Computed values

According to PBEsol, CrB-type GeY in Cmcm has a bulk resistivity at room temperature of 25 μΩ cm. In experiments on it, the resistivity is 79 μΩ cm (298 K). At the r2SCAN level, L21 MgNi2Sb shows a bulk resistivity at room temperature of 20 μΩ cm. According to PBEsol, δ-Al3Ni2 has a bulk resistivity at room temperature of 5 μΩ cm. According to r2SCAN, PtTl2 in Fm-3m has a bulk resistivity at room temperature of 11 μΩ cm. According to r2SCAN, CdPbYb in P-62m has a bulk resistivity at room temperature of 74 μΩ cm. At the r2SCAN level, KBaCu2Sb2 in P-3m1 shows a bulk resistivity at room temperature of 21 μΩ cm. At the r2SCAN level, Al2Ga2Li in I4/mmm shows a bulk resistivity at room temperature of 11 μΩ cm. According to PBEsol, AlB2-type B2Y has a bulk resistivity at room temperature of 13 μΩ cm. Measurements on it find a resistivity of 39 μΩ cm (300 K). At the r2SCAN level, LaSnZn in P-6m2 shows a bulk resistivity at room temperature of 113 μΩ cm. At the r2SCAN level, AsGePa in P4/nmm shows a bulk resistivity at room temperature of 40 μΩ cm. According to r2SCAN, Be2HSi3Th3 in P-62m has a bulk resistivity at room temperature of 64 μΩ cm. According to r2SCAN, La2NO in R-3m has a bulk resistivity at room temperature of 19 μΩ cm. At the r2SCAN level, Ho2Ni2BeB6 in Cmmm shows a bulk resistivity at room temperature of 32 μΩ cm. At the PBEsol level, AlCNbZr in P-6m2 shows a bulk resistivity at room temperature of 37 μΩ cm. At the r2SCAN level, CaRh2Si2 in I4/mmm shows a bulk resistivity at room temperature of 11 μΩ cm. At the PBEsol level, MgCoSi in P4/nmm shows a bulk resistivity at room temperature of 12 μΩ cm.